Formula	Space group	Case	Functional	Remark	Result	observed
monoclinic VTe2	C2/m	-	rVV10	-	mean density of states in a window of roughly ±0.2 eV centred on EF 0.633 states/eV per atom; spin polarization near the Fermi level -5.70 %; maximum local spin moment 0.873 Bohr magnetons	-
Ta2Co3Sn	-	(10-10) film, about 13 Å thick (on the ordered crystal's own axes)	GGA-PBEsol	-	mean density of states in a window of roughly ±0.2 eV centred on EF 1.287 states/eV per atom	-
SnMoSe3Te	Pm	-	r²SCAN	-	mean density of states in a window of roughly ±0.2 eV centred on EF 0.509 states/eV per atom	-
Mg4Sc5Rh	P4/mmm	-	GGA-PBEsol	doubtful	mean density of states in a window of roughly ±0.2 eV centred on EF 0.975 states/eV per atom	-
TaFeGe	P-62m	(10-10) surface, 21.4 Å film	GGA-PBEsol	-	mean density of states in a window of roughly ±0.2 eV centred on EF 0.717 states/eV per atom; spin polarization near the Fermi level -8.27 %; maximum local spin moment 2.364 Bohr magnetons	-
La2PdGe2	C2/m	-	HSE	-	mean density of states in a window of roughly ±0.2 eV centred on EF 0.379 states/eV per atom	-
RhCo3Ni2Al6	C2/m	(001) surface, 12.2 Å film	GGA-PBEsol	-	mean density of states in a window of roughly ±0.2 eV centred on EF 0.554 states/eV per atom; maximum local spin moment 0.000 Bohr magnetons	-
VWMoRu	F-43m	(110) surface, 10.8 Å film	MS1	-	mean density of states in a window of roughly ±0.2 eV centred on EF 0.817 states/eV per atom	-
La2Rh2In3	C2/m	-	N12	-	mean density of states in a window of roughly ±0.2 eV centred on EF 0.675 states/eV per atom	-
CrCoB	Fmmm	(110) surface, 3.5 Å film	r²SCAN	doubtful	mean density of states in a window of roughly ±0.2 eV centred on EF 0.565 states/eV per atom; spin polarization near the Fermi level -12.16 %	-
VW3	Fm-3m	-	WC	-	mean density of states in a window of roughly ±0.2 eV centred on EF 0.422 states/eV per atom; ⟨vF⟩ 7.016 10⁵ m/s	-
ScNb2B4	Immm	(010) surface, 6.7 Å film	r2SCAN+rVV10	-	mean density of states in a window of roughly ±0.2 eV centred on EF 0.628 states/eV per atom	-
Zr2AlN	R-3m	-	HSE	-	mean density of states in a window of roughly ±0.2 eV centred on EF 0.304 states/eV per atom; ⟨vF⟩ 5.735 10⁵ m/s	-
hexagonal ZrO	P-62m	-	optB86b-vdW	-	mean density of states in a window of roughly ±0.2 eV centred on EF 0.043 states/eV per atom	-
TiPt3Si6	P3m1	-	GGA-PBEsol	-	mean density of states in a window of roughly ±0.2 eV centred on EF 0.406 states/eV per atom; G_VRH 49.53 GPa; modulus of elasticity (Hill average) 134.6 GPa; elastic tensor component C11 196.7 GPa; elastic tensor component C12 140.3 GPa; elastic tensor component C13 113.4 GPa	-
gamma′-Ni3Al	Pm-3m	-	HSE	-	mean density of states in a window of roughly ±0.2 eV centred on EF 0.212 states/eV per atom; spin polarization near the Fermi level 18.14 %; maximum local spin moment 0.513 Bohr magnetons	ordered moment = 0.075 μB (cubic Cu3Au type (L1_2), for Ni, magnetisation)